Calculated properties

At the r2SCAN+U level, Br₃SeV₂ (Ima2, #46) (remark: the magnetic order is undecided) shows a net magnetic moment μ of 0.83 μB per atom.

At the HSE06 level, TlCuSe (thallium copper selenide) (P4/nmm, #129) shows a calculated minimum direct energy gap of 1.46 eV.

At the r2SCAN+rVV10 level, LiRuF₄ (lithium ruthenium fluoride) (Cmmm, #65) shows a net magnetic moment μ of 0.00 μB per atom.

According to r2SCAN+rVV10, TlCuFe2Se4 (P4122) has a crystal density of 5.71 g/cm3 and a crystal binding energy relative to isolated atoms of 3.77 eV/atom.

At the HSE06 level, LiAuS2 (C2/m) shows a calculated minimum direct energy gap of 1.81 eV.

According to r2SCAN, intermetallic Ba₂Ni₃Pd₁₂Ag₂ (R3̄m, #166) (NM calculation) has a volume of 17.0 Å³ per atom.

At the PBE level, Co₂FeInSe₄ (cobalt iron indium selenide) (I2₁2₁2₁, #24) shows a calculated E_gap of 0.00 eV.

According to PBE, B₂CoHfO₆ (R3̄, #148) has a largest atomic magnetic moment of 2.54 Bohr magnetons, a saturation magnetization of 0.00 T and an energy of the lowest non-ferromagnetic order relative to the ferromagnetic state of -2 meV per magnetic atom.

According to r2SCAN, LiO₃ (lithium oxide) (P4₂nm, #102) has a largest atomic magnetic moment of 0.29 Bohr magnetons, a saturation magnetization of 0.00 T and an energy of the lowest non-ferromagnetic order relative to the ferromagnetic state of -4 meV per magnetic atom.

According to spin-polarised G0W0 from r2SCAN (with PBE+U's spin-orbit coupling added), rock-salt MnO (start: r²SCAN) has an E_g (r²SCAN+G₀W₀+SOC) of 2.76 eV, a CBM exchange splitting Δ_ex (G₀W₀/r²SCAN + SOC) of 0.00 eV and a spin-orbit-corrected offset of the lowest empty d level above E_C in single-shot GW starting from r2SCAN of 1.79 eV.

According to r2SCAN, a (1 1 2) slab of HfVSi (hafnium vanadium silicide) (I4/mmm, #139) has a surface energy σ of 2.30 J m-2.

At the r2SCAN level, Sr₂MnP₂ (strontium manganese phosphide) (P4/nmm, #129) shows a crystal density of 3.68 g/cm3, a ΔE vs. competing phases of 119 meV per atom, a crystal binding energy relative to isolated atoms of 3.77 eV/atom and a DOS at the Fermi level of 0.52 per eV per atom.

According to r2SCAN+U, Y2Mn2O5 (C2/m) has a calculated E_gap of 2.85 eV.

According to HSE06, Cs2BaPuO6 (Fm-3m) has a calculated E_gap of 2.41 eV.

At the r2SCAN+rVV10 level, Mg₃W₂Cl₁₂ (magnesium tungsten chloride) (P3̄1m, #162) shows a volume of 23.2 Å³ per atom.

At the r2SCAN+rVV10 level, In₂STe (Cm, #8) shows a bulk elastic modulus of 23 GPa.

At the r2SCAN level, intermetallic Sc₃CuAu₂Al₃ (P6̄2m, #189) shows a net magnetic moment μ of 0.00 μB per atom.

Experiment gives Bi2S3 (Pnma) a smallest direct gap of 1.7 eV (electrodeposited film). At the r2SCAN+D4 level, bismuthinite (Bi₂S₃) shows a calculated minimum direct energy gap of 1.70 eV.

At the PBE level, YZnB₄ (yttrium zinc boride) (Cmmm, #65) shows a crystal density of 5.29 g/cm3, a ΔE vs. competing phases of 156 meV per atom, a crystal binding energy relative to isolated atoms of 5.39 eV/atom and a DOS at the Fermi level of 0.13 per eV per atom.

Measurements on FeH3O3 (monoclinic, P21/c) find a density of 3120 kg/m³, or 3.12 g/cm³. At the HSE06 level, FeH₃O₃ (R3̄, #148) shows a calculated minimum direct energy gap of 4.11 eV and a crystal density of 3.27 g/cm3.

At the HSE06 level, Br₉Cl₄TlW₆ (Imm2, #44) shows a calculated minimum direct energy gap of 3.00 eV.

According to r2SCAN+rVV10, K₂MgS₄Si (I4̄, #82) has a volume of 25.0 Å³ per atom.

At the r2SCAN level, Mn₂NiAuSb₂ (manganese nickel gold antimonide) (P4̄m2, #115) shows a largest atomic magnetic moment of 4.14 Bohr magnetons, a saturation magnetization of 0.90 T, a magnitude of the spin polarization at the Fermi level of 79 % and an energy of the lowest non-ferromagnetic order relative to the ferromagnetic state of 98 meV per magnetic atom.

At the PBE level, Cu₃S₂Se₂Ta (Cmm2, #35) shows a volume of 22.4 Å³ per atom.

According to r2SCAN, GdCu2O4Cl (P4/mmm) has a net magnetic moment μ of 0.65 μB per atom.

According to r2SCAN, YPtSi (Pnma) has a volume of 18.6 Å³ per atom.

According to r2SCAN, CdCl₂OPb (C2/m, #12) has a net magnetic moment μ of 0.00 μB per atom.

According to r2SCAN, GeIr₃RhSi₃ (Pm, #6) (NM calculation) has a calculated E_gap of 0.00 eV.

In the lab, Cl6Cs2W (Fm-3m) shows a volume of 29.87 Å³/atom (293 K, diffraction). At the PBE level, vacancy-ordered double perovskite Cl₆Cs₂W shows a volume of 33.2 Å³ per atom.

At the r2SCAN+rVV10 level, Na₃CuSe₂ (sodium copper selenide) (P4₂/mcm, #132) shows a ΔE_f of -0.92 eV/atom.

According to r2SCAN, Ni₂ZnB (nickel zinc boride) (C2/m, #12) (NM calculation) has a ΔE_f of -0.29 eV/atom.

At the r2SCAN level, Mn₂N₃Sb (Cmc2₁, #36) shows a ΔE_f of -0.10 eV/atom.